r2SCAN+rVV10 run on rhombohedral Ti₂Ru₄PtAl₃ (space group R3m, #160), uniaxial strain ∥ [0001]: -1.5% finished: V/N = 13.7 Å3/atom
DFT (PBE) run on Ba2LaTaO6 (space group R-3) finished: V/N = 16.6 Å3/atom
DFT (PBE) run on CuSnZn2O4 (space group C2/m) finished: V/N = 13.3 Å3/atom
DFT (PBEsol) run on hexagonal La₂AlAs₃ (space group P6̄m2, #187), P = 0.5 GPa finished: V/N = 25.2 Å3/atom
PBE+U run on cubic Eu₄NiGa₁₂ (space group Im3̄m, #229) finished: V/N = 20.5 Å3/atom
non-SCC DFTB (tight binding) run on SiO2 (space group P6422), -1% uniaxial strain along [11-20] finished: V/N = 13.0 Å3/atom [lab value: unstrained SiO2 (P6222): volume 13.23 Å³/atom (diffraction)]
r2SCAN meta-GGA run on rhombohedral Sb (space group R-3m) finished: V/N = 31.5 Å3/atom [lab value: volume 30.14 Å³/atom (diffraction)]
rVV10 run on PtSeTe (space group P3m1) finished: V/N = 23.9 Å3/atom
MACE-MPA-0 (machine-learned potential) run on orthorhombic ZrVMn (space group Imma, #74) finished: V/N = 15.4 Å3/atom
DFT (PBEsol) run on trigonal Ba₃Si₆N₄O₉ (space group P3, #143), +3% (0001) biaxial strain finished: V/N = 14.6 Å3/atom
PET-MAD-S 1.6 (machine-learned potential) run on tetragonal Li₂ZnSnSe₄ (space group I4̄, #82) finished: V/N = 24.8 Å3/atom [lab value: Li2ZnSnSe4 (Pc): volume 24.45 Å³/atom (296 K, diffraction)]
DFT (PBEsol) run on Cr4CN3 (space group Pmmm) finished: V/N = 8.3 Å3/atom
PBE+U run on rhombohedral ScV₂SbO₆ (space group R3, #146) finished: V/N = 11.9 Å3/atom
PET-OMat-S (machine-learned potential) run on PbGe2SiS5 (space group Cm) finished: V/N = 23.0 Å3/atom
EAM (force field) run on FeNi2 (space group Fmmm) finished: V/N = 10.5 Å3/atom
PBE+D3 run on tetragonal NaBiSe₂ (space group P4/mmm, #123) finished: V/N = 26.2 Å3/atom
DFT (PBE) run on rhombohedral LaPt₂Si (space group R3̄m, #166), uniaxial strain ∥ [112̄0]: -1% finished: V/N = 20.7 Å3/atom
SevenNet-l3i5 (machine-learned potential) run on rhombohedral MgZnGe₂O₆ (space group R3, #146) finished: V/N = 10.2 Å3/atom
MS2 run on tetragonal TaIrCo₂ (space group P4/mmm, #123) finished: V/N = 12.7 Å3/atom
DFT (PBEsol) run on orthorhombic In₄AlP₂Sb₃ (space group Imm2, #44), -1% (001) biaxial strain finished: V/N = 29.3 Å3/atom
r2SCAN meta-GGA run on tetragonal BaCaTi₂O₆ (space group P4/mmm, #123), uniaxial strain ∥ [110]: +1% finished: V/N = 12.2 Å3/atom
PET-OMat-S (machine-learned potential) run on trigonal InAlN₂ (space group P3m1, #156), uniaxial strain ∥ [11̄00]: +2.25% finished: V/N = 13.4 Å3/atom
MACE-MPA-0 (machine-learned potential) run on orthorhombic In₃GaTe₂Se₂ (space group F222, #22), -0.75% (010) biaxial strain finished: V/N = 30.2 Å3/atom
DFT-LDA run on tetragonal GeSc₂Te₄ (space group I4̄m2, #119) finished: V/N = 27.4 Å3/atom